A-Gd₂O₃ by GGA-PBEsol -> lattice parameter along the a axis 3.706 Å, c-axis length 5.836 Å, mass density 8.673 g/cm³, mean nearest-neighbour distance 2.299 Å, minimum distance from Gd to its nearest neighbors 2.229 Å, longest Gd bond length in the first coordination shell 2.581 Å [expt.: Gd2O3 (Ia-3): density 7.47 g/cm³]
Hg₃SeTe₄Zn₂ (space group R3m, no. 160) by GGA-PBEsol -> lattice parameter along the a axis 4.420 Å, c-axis length 54.38 Å, mass density 7.157 g/cm³, mean nearest-neighbour distance 2.675 Å, minimum distance from Te to its nearest neighbors 2.619 Å, longest Te bond length in the first coordination shell 2.790 Å
CrGeTe₃, free-standing 2D crystal by GGA-PBEsol -> lattice parameter along the a axis 6.786 Å, mean nearest-neighbour distance 2.584 Å, vertical distance between the top and bottom atoms 3.402 Å
AsCa₂Mn₆P₄ (space group I4mm, no. 107) by GGA-PBE -> lattice parameter along the a axis 3.838 Å, c-axis length 26.41 Å
K3MoF6 (space group Fm-3m), at 15 GPa by GGA-PBEsol -> lattice parameter along the a axis 8.352 Å, mass density 3.731 g/cm³, mean nearest-neighbour distance 2.187 Å, minimum distance from F to its nearest neighbors 1.964 Å, longest F bond length in the first coordination shell 1.964 Å, volume change -19.39 % [expt.: K3MoF6 ((NH4)3FeF6 type, Fm-3m) at ambient pressure: a = 8.784 Å (single crystal, X-ray diffraction), density 3.23 g/cm³]
tetragonal BaTiO3 (space group P4mm) by GGA-PBEsol -> lattice parameter along the a axis 3.968 Å, c-axis length 4.069 Å, mass density 6.045 g/cm³, mean nearest-neighbour distance 2.089 Å, shortest Ti–X distance (X any atom) 1.840 Å [expt.: a = 3.99, c = 4.04 Å (tetragonal perovskite), density 6 g/cm³ (perovskite, approximate)]
AlB3N2P2 (space group P3m1) by PBE+D3(BJ) -> lattice parameter along the a axis 2.571 Å, c-axis length 15.87 Å, mass density 2.729 g/cm³, mean nearest-neighbour distance 1.837 Å
HfO₈Ti₂V (space group P2/m, no. 10) by GGA-PBEsol -> lattice parameter along the a axis 4.618 Å, b-axis lattice constant 3.002 Å, c-axis length 9.253 Å, mass density 5.866 g/cm³, mean nearest-neighbour distance 1.952 Å, angle between the a and c axes of the conventional cell 90.09 degrees
Al₂LaO₆Y (space group P4/mmm, no. 123) by r²SCAN -> lattice parameter along the a axis 3.733 Å, c-axis length 7.466 Å, mass density 6.027 g/cm³, mean nearest-neighbour distance 2.010 Å, minimum distance from Y to its nearest neighbors 2.601 Å, longest Y bond length in the first coordination shell 2.640 Å
MgTaNbO6 (space group P-421m), -1.6% uniaxial strain along [001] by r²SCAN -> lattice parameter along the a axis 4.749 Å, c-axis length 9.040 Å, mass density 6.420 g/cm³, mean nearest-neighbour distance 1.982 Å, minimum distance from Ta to its nearest neighbors 1.969 Å, longest Ta bond length in the first coordination shell 1.996 Å
MgZnO2 (space group P4/mmm), -1.5% biaxial strain in the (001) plane by GGA-PBEsol -> lattice parameter along the a axis 2.959 Å, c-axis length 4.296 Å, mass density 5.372 g/cm³, mean nearest-neighbour distance 2.092 Å, minimum distance from Mg to its nearest neighbors 2.092 Å, longest Mg bond length in the first coordination shell 2.148 Å
ordered SnS₀.₁₂₅Te₀.₈₇₅ (space group Pmmm, no. 47) by GGA-PBEsol -> lattice parameter along the a axis 4.401 Å, b-axis lattice constant 8.811 Å, c-axis length 12.45 Å, mass density 6.451 g/cm³, mean nearest-neighbour distance 3.062 Å
ordered Ga₀.₅Al₀.₅As (space group Cm, no. 8), R3m order by GGA-PBE -> lattice parameter along the a axis 21.09 Å, b-axis lattice constant 4.061 Å, c-axis length 7.028 Å, mass density 4.329 g/cm³, mean nearest-neighbour distance 2.483 Å
GeS₄Sb₂ (space group I4̄m2, no. 119) by GGA-PBE -> lattice parameter along the a axis 5.498 Å, c-axis length 10.89 Å, mass density 4.481 g/cm³, mean nearest-neighbour distance 2.719 Å, minimum distance from S to its nearest neighbors 2.711 Å, longest S bond length in the first coordination shell 2.749 Å
CsRbW4O12 (space group F-43m) by GGA-PBEsol -> lattice parameter along the a axis 10.33 Å, mass density 6.908 g/cm³, mean nearest-neighbour distance 2.076 Å
TlPbI3 (space group Pm-3m) by GGA-PBE -> lattice parameter along the a axis 6.343 Å, mass density 5.155 g/cm³, mean nearest-neighbour distance 3.434 Å [expt.: TlPbI3 (Cmcm): density 6.6 g/cm³ (measured density)]
LiNbS₃ (space group R3̄c, no. 167), at 16 GPa by GGA-PBEsol -> lattice parameter along the a axis 6.194 Å, c-axis length 14.76 Å, mass density 3.983 g/cm³, mean nearest-neighbour distance 2.250 Å, mean distance between the sulfur site and the 3 closest atoms 2.301 Å
MoSe₂Te₂W (space group Cm, no. 8), +2.4% uniaxial strain along [010] by rev-vdW-DF2 -> lattice parameter along the a axis 27.92 Å, b-axis lattice constant 3.499 Å, c-axis length 5.870 Å, mass density 8.206 g/cm³, mean nearest-neighbour distance 2.604 Å, minimum distance from Mo to its nearest neighbors 2.537 Å
O₆Si₂Zr (space group C222, no. 21) by GGA-PBEsol -> lattice parameter along the a axis 5.188 Å, b-axis lattice constant 9.919 Å, c-axis length 6.011 Å, mass density 2.613 g/cm³, mean nearest-neighbour distance 1.660 Å
calcium ferrite (CaFe₂O₄) by PBE+U -> lattice parameter along the a axis 9.303 Å, b-axis lattice constant 3.047 Å, c-axis length 10.81 Å [expt.: a = 9.23, b = 3.017, c = 10.689 Å (orthorhombic CaFe2O4 type, Pnma setting, diffraction, on the paper's own axes)]
F₂MnO₂Sb (space group C2/c, no. 15) by PBE+U -> lattice parameter along the a axis 11.71 Å, b-axis lattice constant 5.154 Å, c-axis length 5.700 Å, angle between the a and c axes of the conventional cell 104.0 degrees
Li₂NbO₆Ta (space group R3, no. 146), +1.5% biaxial strain in the (0001) plane by GGA-PBE -> lattice parameter along the a axis 5.329 Å, c-axis length 14.42 Å, mass density 5.391 g/cm³, mean nearest-neighbour distance 1.974 Å, minimum distance from Ta to its nearest neighbors 1.919 Å, longest Ta bond length in the first coordination shell 2.128 Å
CaO₃W (space group Pm3̄m, no. 221) by r²SCAN -> lattice parameter along the a axis 3.950 Å, mass density 7.328 g/cm³, mean nearest-neighbour distance 2.138 Å, minimum distance from O to its nearest neighbors 1.975 Å, longest O bond length in the first coordination shell 1.975 Å
Al₉EuPt (space group P6₃/mmc, no. 194) by PBE+U -> lattice parameter along the a axis 7.658 Å, c-axis length 8.200 Å
CsKMgSe₂ (space group P4̄m2, no. 115) by r²SCAN -> lattice parameter along the a axis 4.854 Å, c-axis length 7.263 Å, mass density 3.437 g/cm³, mean nearest-neighbour distance 2.998 Å, minimum distance from K to its nearest neighbors 3.359 Å, longest K bond length in the first coordination shell 3.432 Å
Ga₆N₅P (space group Cm, no. 8), +1% biaxial strain in the (001) plane by GGA-PBE -> lattice parameter along the a axis 12.46 Å, b-axis lattice constant 3.364 Å, c-axis length 7.890 Å, mass density 5.421 g/cm³, mean nearest-neighbour distance 2.012 Å, minimum distance from N to its nearest neighbors 1.970 Å
C₃PbSi₃Sn (space group P3m1, no. 156) by r2SCAN+rVV10 -> lattice parameter along the a axis 3.121 Å, c-axis length 14.30 Å, mass density 6.141 g/cm³, mean nearest-neighbour distance 2.052 Å, minimum distance from C to its nearest neighbors 1.894 Å, longest C bond length in the first coordination shell 1.910 Å
As₃Ga₅InP₃ (space group Pm, no. 6), +1% uniaxial strain along [001] by GGA-PBEsol -> lattice parameter along the a axis 5.579 Å, b-axis lattice constant 3.963 Å, c-axis length 12.08 Å, mass density 4.856 g/cm³, mean nearest-neighbour distance 2.402 Å, minimum distance from Ga to its nearest neighbors 2.359 Å
B₆Co₂₁Cr₂ (space group Fm3̄m, no. 225) by GGA-PBE -> lattice parameter along the a axis 10.37 Å [expt.: a = 10.471 Å (Cr23C6 type (tau))]
Ba₂F₉FeIn (space group P2₁, no. 4) by PBE+U -> lattice parameter along the a axis 6.009 Å, b-axis lattice constant 7.930 Å, c-axis length 9.162 Å, angle between the a and c axes of the conventional cell 92.90 degrees
IrRu₆ (space group P3̄m1, no. 164), at 1.5 GPa by GGA-PBEsol -> lattice parameter along the a axis 2.690 Å, c-axis length 29.84 Å, mass density 14.19 g/cm³, mean nearest-neighbour distance 2.624 Å, minimum distance from Ru to its nearest neighbors 2.595 Å, longest Ru bond length in the first coordination shell 2.690 Å
CdMgO₄Zn₂ (space group P3m1, no. 156), at 4 GPa by LDA -> lattice parameter along the a axis 3.238 Å, c-axis length 10.66 Å, mass density 5.687 g/cm³, mean nearest-neighbour distance 1.952 Å, minimum distance from O to its nearest neighbors 1.916 Å, longest O bond length in the first coordination shell 2.160 Å